Calculated properties

According to PBEsol, Ta3VC2 (space group P63/mmc) has a calculated density of 13.20 g cm⁻³, an average nearest-neighbour interatomic distance of 2.285 Å, an a-axis lattice constant of 3.073 Å, a cell length c of 19.01 Å and an average V-site bond length (12 nearest neighbors) of 2.943 Å. According to PBEsol, IrCu3 (space group Pmm2) (remark: without LO-TO splitting) has an ω_max(Γ) of 260 cm^-1. According to non-SCC DFTB (tight binding), SiO2 (space group Imma) (+1.6% biaxial strain in the (100) plane, other dimensions held) (remark: without LO-TO splitting) has an ω_max(Γ) of 1195 cm^-1. In experiments on unstrained SiO2 (P42/mnm), the highest zone-centre phonon is 966.2 cm⁻¹ (Raman). According to PBEsol, zinc blende AlSb has a calculated density of 4.208 g cm⁻³, an average nearest-neighbour interatomic distance of 2.671 Å, an a-axis lattice constant of 6.169 Å and an average Sb-site bond length (4 nearest neighbors) of 2.671 Å. Measurements on it find a density of 4.26 g/cm³ (cubic, 298 K) and a = 6.136 Å (sphalerite, 298 K). According to PBEsol, cubic HfPtSi (space group F-43m, No. 216) has a K0 of 177 GPa. At the LDA level, trigonal Sn4C3Ge (space group P3m1, No. 156) shows a density of states within about 0.2 eV of the Fermi energy of 0.176 states/eV per atom. At the PBE level, TiPtS4 (space group P2/m) (remark: doubtful: it includes the strain energy of another functional's geometry) shows a heat of formation of -0.78 eV atom⁻¹. At the r2SCAN level, monoclinic ordered Hf0.25Ti0.75Si (space group Pm, No. 6) (+3% biaxial strain parallel to (001), zero out-of-plane strain) shows a density of states within about 0.2 eV of the Fermi energy of 0.294 states/eV per atom, an E_strained − E_unstrained of 29.54 meV per atom and a mean in-plane stress σ∥ (positive = tensile) of 9.954 GPa. At the revPBE+D3(BJ) level, tetragonal AgIn (space group P4/mmm, No. 123) (+2.4% equibiaxial strain in (001)) shows a density of states within about 0.2 eV of the Fermi energy of 0.354 states/eV per atom, a mean magnitude of the group velocity on the Fermi surface of 11.55 10⁵ m/s and a mean in-plane stress σ∥ (positive = tensile) of 1.987 GPa. According to HSEsol, Sr2InMnO5F (space group Pmmm) (remark: not the ground state) has a calculated electronic band gap of 0.00 eV. According to PBE, orthorhombic La2YAl3O9 (space group Cmmm, No. 65) (+1% equibiaxial strain in (001)) has an E_strained − E_unstrained of 2.255 meV per atom and a mean in-plane stress σ∥ (positive = tensile) of 3.555 GPa. At the PBE level, tetragonal LiCoO2 (space group P4/mmm, No. 123) shows a calculated electronic band gap of 0.00 eV. At the GW (G₀W₀@PBE) level, cubic Ca2AuN (space group Fm-3m, No. 225) shows a calculated electronic band gap of 0.50 eV. According to GFN1-xTB (tight binding), rhombohedral ordered CoGe0.25Si0.75 (space group R3, No. 146) (+1% equibiaxial strain in (0001)) has an E_strained − E_unstrained of 1.880 meV per atom and a mean in-plane stress σ∥ (positive = tensile) of 2.509 GPa. According to PBE, a 2D slab of CAsH6F (remark: doubtful) has a conduction band minimum below the vacuum level of 2.46 eV. According to WC, TlSe-type KInS2 has a harmonic mean of the directional hole effective masses of 0.971 mₑ. At the LDA (VWN) level, tetragonal Fe3MnPtNi (space group P4mm, No. 99) (remark: doubtful) shows a density of states within about 0.2 eV of the Fermi energy of 0.965 states/eV per atom, a DOS spin polarization near EF of -1.98 % and a largest on-site spin moment of 2.565 μ_B. According to BLYP, orthorhombic HfSnO4 (space group Pmmn, No. 59) (under 8 GPa) has an average volume per atom of 11.6 Å^3/atom. According to rev-vdW-DF2, α-SnSe (space group Pnma, No. 62) (-2.4% biaxial strain parallel to (100), zero out-of-plane strain) (remark: without LO-TO splitting) has an ω_max(Γ) of 175 cm^-1. According to PBE, MgCd3S3Se (space group Pm) has a harmonic mean of the directional hole effective masses of 0.391 mₑ. At the r2SCAN level, orthorhombic ordered Sn0.5Ge0.5 (space group Imm2, No. 44) (+1.2% uniaxial strain parallel to [010]) shows a density of states within about 0.2 eV of the Fermi energy of 0.058 states/eV per atom, an E_strained − E_unstrained of 1.015 meV per atom and a uniaxial tensile stress (negative in compression) of 1.020 GPa. According to MACE-MPA-0 (machine-learned potential), tetragonal ordered NiSe0.25Te0.75 (space group P4mm, No. 99) (remark: doubtful: it includes the strain energy of another functional's geometry) has a heat of formation of -0.20 eV atom⁻¹. At the rev-vdW-DF2 level, monoclinic ordered Ga2Se0.5Te2.5 (space group Cm, No. 8) shows a calculated density of 6.066 g cm⁻³, an average nearest-neighbour interatomic distance of 2.728 Å, an a-axis lattice constant of 15.64 Å, a lattice parameter b of 3.959 Å, a cell length c of 8.856 Å and a ∠(a, c) of the conventional cell of 96.25 deg. At the GFN1-xTB (tight binding) level, rhombohedral ordered AlP0.5As0.5 (space group R3m, No. 160) shows a lowest optical phonon frequency at Γ (imaginary shown as negative) of 42.97 cm^-1.